First-principles data

Sn3MnSr4O12 in #123; PBE+U; enthalpy of formation -2.54 eV per atom
BPS4 in I222; PBEsol+D3(BJ) (remark: doubtful: it relaxed to a cell whose proportions differ from the given one's by over 8%); lowest q = 0 optical phonon frequency ν_opt (minus sign if imaginary) 98.82 cm⁻¹
MoW3Se7Te in #8; GFN1-xTB (tight binding); hole effective mass (harmonic mean over directions) 1.006 m_0
Hf2ZrSnO8 in P1, +2.4% uniaxial strain along [001], other dimensions held; GGA-PBEsol; mean distance to the closest neighbouring atom 2.048 Å; shortest Zr–neighbor distance in the first coordination shell 2.051 Å; longest center-to-vertex distance in the Zr coordination polyhedron 2.359 Å
hexagonal lanthanum(III) oxide in #164, +1.5% uniaxial strain along [1-100]; GGA-PBEsol (remark: without LO-TO splitting); ω_max(Γ) 439 cm⁻¹ [experimental value: unstrained La2O3 (P-3m1): highest zone-centre phonon 408 cm⁻¹ (single crystal, Raman spectroscopy)]
GaIn in #166; GGA-PBEsol; enthalpy of formation 0.06 eV per atom
copper gallium disulfide (CuGaS2) in #156, -1% biaxial strain in the (0001) plane; GGA-PBE (remark: doubtful); density of electronic states g(E) within roughly 0.2 eV on either side of the Fermi level 0.099 states/eV per atom
Sn3Ag5Au4 in #156, -1.2% biaxial strain in the (0001) plane; PET-OMat-S (machine-learned potential); energy relative to the unstrained structure 1.919 meV per atom; direction-averaged in-plane stress σip (positive for tension) -1.296 GPa
ReVSr2O6 in #225; AM05; volume per atom 11.7 Å³ per atom
SnSiO4 in #5; GLLB-SC; calculated Eg 5.88 eV
Sn2SSe3, 2D slab; r2SCAN meta-GGA; CBM depth below vacuum 5.22 eV
Al2PSb in #123; GGA-PBEsol; density of electronic states g(E) within roughly 0.2 eV on either side of the Fermi level 0.476 states/eV per atom
GeSiCSn in #156; GGA-PBEsol; enthalpy of formation 0.38 eV per atom
4H-SiC in P63mc, -0.75% biaxial strain in the (0001) plane; GGA-PBE; energy relative to the unstrained structure 2.194 meV per atom; direction-averaged in-plane stress σip (positive for tension) -4.476 GPa
ZnMgO2 in #26; GGA-PBE; relative energy vs. Pmn21 ordering -2.012 meV per atom
CdBeSeTe in Pmm2; DFT-LDA; lowest q = 0 optical phonon frequency ν_opt (minus sign if imaginary) 65.80 cm⁻¹